First-principles data

Task: estimate the MS2 result for CdZnTe2 (space group P-4m2).
Answer: mean electron effective mass 0.09 electron masses

As measured, C (Fd-3m) has a volume of 5.67 Å³/atom (293 K, diffraction).
Task: estimate the r2SCAN+rVV10 result for carbon (C) (space group R-3m).
Answer: volume 8.9 Å³ per atom

Task: estimate the PBEsol result for PbMgSe2 (space group R-3m).
Answer: volume 24.3 Å³ per atom

Task: estimate the PBEsol result for TiNi2Pt (space group Fm-3m) (remark: doubtful: the cell is unstable against strain in DFT).
Answer: elastic constant C11 147.7 GPa, elastic constant C12 264.5 GPa and elastic constant C44 90.07 GPa

Q: What does r²SCAN give for β-Sn (space group I41/amd)?
A: The density of states within about 0.2 eV of the Fermi level is 0.443 states/eV per atom, the mean Fermi velocity is 13.38 10⁵ m/s, the Drude plasma energy (mean over directions) is 9.095 eV, the Drude plasma energy (in the basal plane) is 9.364 eV, the Drude plasma energy (along c) is 8.531 eV and the resistivity times mean free path, ρλ (mean over directions) is 8.599 10⁻¹⁶ Ω m².

Task: estimate the LDA result for Al3PAs2 (space group I-4m2).
Answer: hole mass (harmonic mean over directions) 0.272 m_e, shear modulus (Hill average) 43.66 GPa, Young's modulus (Hill average) 110.8 GPa, elastic constant C11 147.0 GPa and elastic constant C12 32.36 GPa

Q: What does PBEsol give for CuAl3 (space group P4/mmm)?
A: The resistivity at 300 K is 4.0 μΩ cm.

When Al0.5In0.5P (alloy, F-43m) is measured, the electron mobility is 400 cm²/(V s) (1e+17 carriers per cm³, 300 K, n-type, Se-doped).
Task: estimate the PBEsol on HSE06 bands + SOC result for CuPt-ordered InAlP2.
Answer: electron mobility at 300 K (mean over directions) 301.7 cm²/(V s), electron mobility at 300 K (in the basal plane) 278.5 cm²/(V s), electron mobility at 300 K (along c) 348.0 cm²/(V s), hole mobility at 300 K (mean over directions) 167.8 cm²/(V s), hole mobility at 300 K (in the basal plane) 221.9 cm²/(V s) and hole mobility at 300 K (along c) 59.69 cm²/(V s)

Q: What does PBEsol give for NiAs-type platinum monobismuthide?
A: The elastic constant C13 is 88.96 GPa, the elastic constant C33 is 229.2 GPa, the elastic constant C44 is 34.44 GPa, the Poisson's ratio (Hill average) is 0.376, the longitudinal speed of sound in a polycrystal is 3.356 km/s and the transverse speed of sound in a polycrystal is 1.494 km/s.

Task: estimate the LDA result for InAl3P4 (space group I-42m) (remark: doubtful).
Answer: mean electron effective mass 0.35 electron masses

Experimentally, W (Im-3m) has a bulk modulus of 300 GPa (single crystal, from single-crystal elastic constants).
Task: estimate the PBEsol result for body-centered cubic tungsten.
Answer: bulk modulus 325 GPa

Q: What does PBEsol give for strontium nitride hydride (Sr2NH) (space group R-3m) (+1.2% uniaxial strain along [11-20])?
A: The bulk modulus is 43 GPa.